K2Si5S11 in P1 was studied in r2SCAN+rVV10, where its theoretical minimum vertical gap between the valence and conduction bands equals 2.96 eV.

Sc2Co17 in R-3m was studied in PBE, where its maximum local magnetic moment equals 1.73 μB, its magnetic polarization J equals 1.29 T, its spin polarization ratio at the Fermi energy (absolute value) equals 70 % and its lowest energy among non-FM spin configurations, referenced to FM equals 213 meV per magnetic atom.

Within HSEsol, K3NbO2S2 in Fmm2 is found to have a net spin moment of 0.00 μB/atom.

Within r2SCAN+U, Na2CaV2O6 in I4/mmm is found to have a ρ_calc of 3.53 g/cm^3 and an E_hull (compound itself excluded from the hull) of 83 meV/atom.

Within r2SCAN+rVV10, Tl4TeO5 in I4/m is found to have a net spin moment of 0.00 μB/atom.

Within PBE, Rh4Ga in I4/m is found to have a cell volume per atom of 14.1 A^3/atom.

Within PBE, Ta2SiB2 in P4/mbm is found to have a cell volume per atom of 11.5 A^3/atom.

Within r2SCAN+D4, (SeCl3)(SO3Cl) in P3 is found to have a ρ_calc of 2.12 g/cm^3 and an E_hull (compound itself excluded from the hull) of 42 meV/atom.

Within r²SCAN, Be(BF4)F in P-62c is found to have a cell volume per atom of 17.9 A^3/atom.

Within r²SCAN, EuIrGe3 in I4mm is found to have a maximum local magnetic moment of 6.75 μB, a magnetic polarization J of 0.00 T, a spin polarization ratio at the Fermi energy (absolute value) of 0.0 % and a lowest energy among non-FM spin configurations, referenced to FM of -8 meV per magnetic atom. As measured, it has a saturation moment per atom of 1.4 μB (single crystal, in a saturating field, high-field magnetization).

GdFe(NH2)6 in P-1 was studied in r2SCAN+rVV10, where its cell volume per atom equals 7.6 A^3/atom.

Within r2SCAN+U, CsCoO2 in Pna21 is found to have a ρ_calc of 5.14 g/cm^3 and an E_hull (compound itself excluded from the hull) of 24 meV/atom.

Mg5ZnBi3Sb in P3m1 was studied in HSE06+D3, where its net spin moment equals 0.00 μB/atom.

Within r2SCAN+U, manganese(III) oxide in R-3 is found to have a ρ_calc of 5.11 g/cm^3 and an E_hull (compound itself excluded from the hull) of 29 meV/atom. As measured, Mn2O3 (cubic, Ia-3) has a density of 4.81 g/cm³ (specific gravity).

Within LDA against the same mixture, NaCu3S2 in P-42m (compare: mixture) is found to have a formation energy with respect to competing phases (LDA) of 83 meV/atom.

Within r²SCAN, Tl-1201 (TlSr2CuO5) in P4/mmm is found to have a net spin moment of 0.01 μB/atom.

ZnBe2N2 in I-4m2 was studied in HSE06, where its theoretical minimum vertical gap between the valence and conduction bands equals 3.39 eV.

NeFeF3 in Pm-3m was studied in r2SCAN+U, where its ρ_calc equals 3.78 g/cm^3 and its E_hull (compound itself excluded from the hull) equals 23 meV/atom.

lithium titanium silicate in P4/nmm was studied in PBEsol, where its net spin moment equals 0.00 μB/atom.

Within r2SCAN+rVV10, RbMn2CuAs2 in I4/mmm is found to have a theoretical minimum vertical gap between the valence and conduction bands of 0.97 eV.

MnScSb2O6 in P1 was studied in r2SCAN+rVV10 (remark: the magnetic order is undecided), where its maximum local magnetic moment equals 3.25 μB, its magnetic polarization J equals 0.30 T and its lowest energy among non-FM spin configurations, referenced to FM equals 0.0 meV per magnetic atom.

Li4Ga3H12(BH4) in Cm was studied in r²SCAN, where its formation energy per atom equals -0.18 eV per atom.

Ba4Ta2O9 in P-3m1 was studied in r²SCAN, where its ρ_calc equals 6.94 g/cm^3 and its cohesive energy Ec equals 6.52 eV per atom.

orthorhombic zinc germanium nitride was studied in r²SCAN, where its formation energy per atom equals -0.34 eV per atom.

Within PBE, BaB2O3F2 in P31m is found to have a theoretical minimum vertical gap between the valence and conduction bands of 6.92 eV.

Ag2CdS2 in I-42d was studied in r2SCAN+rVV10, where its cell volume per atom equals 24.0 A^3/atom.

Sr41Zn19 in P2/m was studied in r²SCAN, where its formation energy per atom equals -0.10 eV per atom.

Within r2SCAN+U, Fe3Sb4O6F6 in R3m is found to have a formation energy per atom of -1.98 eV per atom.

Within r²SCAN, LiAlVO4 in Imma is found to have a formation energy per atom of -2.79 eV per atom.

Within r²SCAN, LiNi2In in Fm-3m is found to have a net spin moment of 0.10 μB/atom.

Within PBE, SrSn2 in Fd-3m is found to have a cell volume per atom of 94.2 A^3/atom.

Within r2SCAN+U, GaCrO3 in R-3 is found to have a ρ_calc of 5.81 g/cm^3 and an E_hull (compound itself excluded from the hull) of 13 meV/atom.